DFT results

compound  space group  case  method  remark  result  measured
NbTa3Si4  Pmm2  -  DFT-PBEsol  -  heat of formation -0.37 eV/atom  -
ZrNi5  F-43m  -  DFT-PBEsol  -  mean atomic volume 12.0 Å3/atom  -
MgHgO2  P3m1  -  DFT-PBE  -  mean atomic volume 15.0 Å3/atom  -
Ga3B3N4Sb2  P-6m2  -  optB88-vdW  -  theoretical energy gap 0.00 eV  -
Li6BiAs  P4/mmm  -  DFT-PBEsol  -  heat of formation -0.61 eV/atom  -
Ni3Sn2Sb2  C2/m  -2% biaxial strain in the (100) plane  PET-OMAD-S (machine-learned potential)  -  mean atomic volume 17.5 Å3/atom  -
ScAlN2  P3m1  -  DFT-r2SCAN  without LO-TO splitting  ω_max(Γ) 686 1/cm  -
PbSiGe6  Amm2  +1.6% uniaxial strain along [010], other dimensions held  PBEsol+D3  doubtful: the k-mesh, or the interpolation on it, may be too coarse  density of states N(E) averaged over approximately E_F ± 0.2 eV 0.078 states/eV per atom  -
Os6Al2C  P4/mmm  -  MACE-MPA-0 (machine-learned potential)  without LO-TO splitting  ω_max(Γ) 384 1/cm  -
Sn3GeSi6  R3m  -  GFN1-xTB (tight binding)  -  Hill shear modulus 28.46 GPa; isotropic Young's modulus in the Voigt–Reuss–Hill (VRH) scheme 75.02 GPa; C11 107.0 GPa; C12 48.89 GPa; C13 43.61 GPa; C33 135.0 GPa  -
Ge2S3Se  P3m1  -  r²SCAN+rVV10  doubtful: it includes the strain energy of another functional's geometry  heat of formation -0.28 eV/atom  -
InGaAl3N5  R3m  -  DFT-PBE  -  directional harmonic mean hole mass ⟨1/m_h*⟩⁻¹ 0.680 m_0  -
InGaAlP3  Imm2  +3% biaxial strain in the (001) plane, other dimensions held  DFT-PBE  -  CBM effective mass 0.09 m_0  -
Cd4SnSiO8  I-4  -0.75% uniaxial strain along [001]  DFT-PBE  -  mean atomic volume 15.1 Å3/atom  -
Li2AgCl3  Immm  +1.6% biaxial strain in the (100) plane  DFT-PBEsol  -  lowest zone-center optical phonon frequency (negative if imaginary) 45.62 1/cm; average high-frequency dielectric constant 3.711; isotropically averaged refractive index n(λ → ∞) 1.926  -
CdZn5S6  Cm  +2.4% biaxial strain in the (100) plane  DFT-PBE  -  lattice parameter a 19.96 Å; unit-cell parameter b 3.986 Å; lattice parameter c 6.549 Å; density 4.026 g/cc; mean nearest-neighbor separation 2.383 Å; shortest S–neighbor distance in the first coordination shell 2.342 Å  -
Ba2N  R-3m  -  DFT-PBE  -  ρ_0λ within the basal plane 25.23 10⁻¹⁶ Ω m²; c-axis resistivity–mean free path product 125.2 10⁻¹⁶ Ω m²  -
HfGe5N8  I-4  -  PET-MAD-S 1.6 (machine-learned potential)  -  Hill shear modulus 69.65 GPa; isotropic Young's modulus in the Voigt–Reuss–Hill (VRH) scheme 185.9 GPa; C11 236.7 GPa; C12 190.7 GPa; C13 153.3 GPa; C33 224.1 GPa  -
Mg6S4TeSe  P3  -3.6% biaxial strain in the (0001) plane  DFT-PBEsol  doubtful  directional harmonic mean hole mass ⟨1/m_h*⟩⁻¹ 0.625 m_0  -
BaSrCuO3  Imm2  -  DFT-r2SCAN  -  density of states N(E) averaged over approximately E_F ± 0.2 eV 0.116 states/eV per atom  -
zinc-blende CdTe  F-43m  -  optB88-vdW  -  mean atomic volume 36.7 Å3/atom  volume = 34.01 Å³/atom (diffraction)
SmNi2Ge  Pnma  -  DFT-PBE  -  heat of formation -0.59 eV/atom  -
Sc2GaN3  P-3m1  -1% biaxial strain in the (0001) plane  DFT-HSE06  -  theoretical energy gap 1.88 eV  -
MgZn5O6  P3m1  -  PBE+D3  doubtful: the differences between the cells may be largely numerical noise or rounding  directional harmonic mean hole mass ⟨1/m_h*⟩⁻¹ 0.672 m_0  -